Simulation summary

Task: estimate the PBEsol result for Zr4GaGeC2 (P-6m2, No. 187).
Answer: heat of formation -0.86 eV/atom

Q: What does optB88-vdW give for Cd6Te4SSe (Cm, No. 8) (remark: doubtful: it includes the strain energy of another functional's geometry)?
A: The heat of formation is -0.49 eV/atom.

Task: estimate the PBEsol result for ZnCdI4 (P2221, No. 17).
Answer: conduction-band effective mass 0.31 m_e

Task: estimate the PET-OMat-S+D3(BJ) (machine-learned potential) result for PbCl4 (tetrachloroplumbane) (I-42m, No. 121) (at 6 GPa).
Answer: softest optical mode frequency at q = 0 (negative if unstable) 62.27 cm^-1

Task: estimate the LDA result for 2H-tungsten(IV) selenide (P63/mmc, No. 194).
Answer: theoretical smallest valence-to-conduction band gap at the same k-point 1.479 eV
In the lab, WSe2 (P63/mmc) shows a smallest direct gap of 1.62 eV (spectroscopic ellipsometry).

Task: estimate the HSE06 result for MgO2 (magnesium dioxide) (Cmcm, No. 63).
Answer: theoretical bandgap energy 3.67 eV
In the lab, MgO2 (Pa-3) shows an optical gap of 4.41 eV (nanostructure, UV-Vis absorption).

Q: What does HISS+SOC give for Mg4PAsI2 (P2/m, No. 10)?
A: The theoretical bandgap energy is 1.66 eV.

Q: What does MS0 give for AlScZr2 (P4mm, No. 99)?
A: The cell volume per atom is 21.6 Å3/atom.

Q: What does DD-r²SCANH give for Cs2SnClBr5 (I4mm, No. 107) (on the lattice of Cs2GeClBr5)?
A: The theoretical smallest valence-to-conduction band gap at the same k-point is 4.181 eV.

Task: estimate the r²SCAN result for RbCrS2 (R3m).
Answer: cell volume per atom 21.7 Å3/atom

Q: What does PET-OMat-S (machine-learned potential) give for Ga4NAs2Bi (I-42m)?
A: The Voigt–Reuss–Hill shear modulus is 39.30 GPa, the E_Hill is 98.33 GPa, the stiffness matrix element C11 is 106.9 GPa, the stiffness matrix element C12 is 44.33 GPa, the stiffness matrix element C13 is 48.92 GPa and the stiffness matrix element C33 is 94.75 GPa.

Q: What does r²SCAN give for HfTiSn2C4 (P3m1) (-2% biaxial strain in the (11-20) plane)?
A: The ε⊥ (normal to the (11-20) plane) is 1.666 %.

Task: estimate the rVV10 result for Lu2Sc2S4BrCl3 (Fmm2, No. 42).
Answer: incompressibility 32 GPa

Q: What does PBEsol give for CsInSe2 (C2/c)?
A: The static εr is 9.7.

Task: estimate the PBEsol result for Mg3HgTe4 (P-43m, No. 215) (+3% uniaxial strain along [001]).
Answer: energy relative to the unstrained structure 2.028 meV atom⁻¹ and uniaxial normal stress (compression negative) 0.676 GPa

Task: estimate the evGW0@r²SCAN result for K2SnBr4 (C2/m).
Answer: theoretical bandgap energy 4.17 eV

Task: estimate the PET-MAD-S 1.6+D3(BJ) (machine-learned potential) result for Cu2ZnSiS4 (CZSiS) (Pc, No. 7).
Answer: cell volume per atom 17.6 Å3/atom
When Cu2ZnSiS4 (Pmn21) is measured, the volume is 18.26 Å³/atom (296 K, diffraction).

Q: What does MACE-MPA-0 (machine-learned potential) give for Ga7P2As4Sb (R3m, No. 160)?
A: The cell volume per atom is 23.6 Å3/atom.

Q: What does optB86b-vdW give for Ni8N (Fm-3m)?
A: The average DOS within approximately ±0.2 eV of the Fermi level is 1.404 states/eV per atom, the spin polarisation in the vicinity of the Fermi level is -40.12 % and the largest on-site spin moment is 0.604 μ_B.

Task: estimate the HSE06 result for ZnTe (zinc telluride) (P6422, No. 181) (+1.5% uniaxial strain along [0001]) (remark: without LO-TO splitting).
Answer: ω_max(Γ) 186 cm^-1
As measured, unstrained ZnTe (F-43m) has a highest zone-centre phonon of 176.8 cm⁻¹ (inelastic neutron scattering at room temperature).

Q: What does HISS+SOC give for Ti4CuAl3 (P3m1, No. 156)?
A: The theoretical bandgap energy is 0.00 eV.

Q: What does PBEsol give for TaCuAl2 (P4/mmm)?
A: The incompressibility is 153 GPa.

Task: estimate the r²SCAN result for Mg2ScPd3 (P4/mmm, No. 123) (+3% uniaxial strain along [110]).
Answer: lattice parameter a 3.310 angstrom, cell length c 9.119 angstrom, mass density 6.862 g/cm³, avg. NN distance rNN 2.761 angstrom, minimum distance from Sc to its nearest neighbors 2.782 angstrom and longest center-to-vertex distance in the Sc coordination polyhedron 2.827 angstrom

Task: estimate the PBEsol result for Ba2Y2LiAg3 (I4mm, No. 107) (-1.5% uniaxial strain along [001], other dimensions held).
Answer: average DOS within approximately ±0.2 eV of the Fermi level 0.869 states/eV per atom, energy relative to the unstrained structure 1.067 meV atom⁻¹ and uniaxial normal stress (compression negative) -0.876 GPa